{"formula": "LiSc2Ir", "sg": "No. 123", "xc": "r2SCAN meta-GGA", "volume [Å³/atom]": 17.4}
{"formula": "RbBiCl2F2", "sg": "Cmcm", "xc": "r2SCAN+rVV10", "formation energy [eV/atom]": -2.23}
{"formula": "SrGa2Al6", "sg": "P4/mmm", "xc": "r2SCAN+rVV10", "theoretical band gap [eV]": 0.00}
{"formula": "HgSiO2", "sg": "No. 227", "xc": "r2SCAN meta-GGA", "electronic permittivity": 5.37, "lowest optical vibration [cm⁻¹]": 71, "highest vibration at Γ, with the longitudinal shift [cm⁻¹]": 1087, "width of negative permittivity between 770 and 1250 cm⁻¹ [cm⁻¹]": 71}
{"formula": "CeThN2Te", "sg": "No. 107", "xc": "HSE06 hybrid DFT", "theoretical least direct gap [eV]": 1.67}
{"formula": "Pb4O3I2", "sg": "C222", "xc": "HSE06 hybrid DFT", "theoretical band gap [eV]": 1.43}
{"formula": "bixbyite Y2O3", "xc": "HSE06 hybrid DFT", "theoretical band gap [eV]": 5.65, "measured": "band gap 5.6 eV (approximate)"}
{"formula": "SrRu2Sn2", "sg": "No. 139", "case": "wavelength: 633, thickness: 10", "xc": "PBEsol, from the optical spectrum", "plasma energy of the free electrons [eV]": 2.36}
{"formula": "Sr4Pt4SiP3", "sg": "R3", "xc": "r2SCAN meta-GGA", "density [g/cm³]": 7.84, "energy above competing phases [meV/atom]": 6, "cohesive energy [eV/atom]": 4.94, "states at Fermi level [per eV per atom]": 0.58}
{"formula": "Ti2AlN", "sg": "No. 194", "xc": "PBEsol, quasi-harmonic to first order", "mean linear thermal expansion at 300 K by PBEsol [10⁻⁶/K]": 7.4, "mean linear thermal expansion from 300 to 1000 K by PBEsol [10⁻⁶/K]": 8.7, "mean Grüneisen parameter at 300 K by PBEsol": 1.39, "measured": "linear thermal expansion coefficient 8.8 10⁻⁶/K (polycrystal, 298 to 1573 K, dilatometry)"}
{"formula": "Sr3Cu3ZnH", "sg": "No. 160", "xc": "r2SCAN meta-GGA", "net magnetic moment [μB/atom]": 0.07}
{"formula": "SrAlHO2", "sg": "No. 46", "xc": "r2SCAN meta-GGA", "formation energy [eV/atom]": -2.48}
{"formula": "MgTlAs", "sg": "No. 216", "xc": "r2SCAN+rVV10", "net magnetic moment [μB/atom]": 0.00}
{"formula": "Na2BaMgV2O8", "sg": "No. 147", "xc": "r2SCAN meta-GGA", "remark": "without LO-TO splitting", "highest zone-center phonon frequency [cm-1]": 912}
{"formula": "Hg2InSe3I", "sg": "P1", "xc": "r2SCAN+rVV10, averaged at 300 K", "mean hole mass [mₑ]": 0.71}
{"formula": "NbWO5(ClO2)", "sg": "No. 1", "xc": "r2SCAN+rVV10", "net magnetic moment [μB/atom]": 0.00}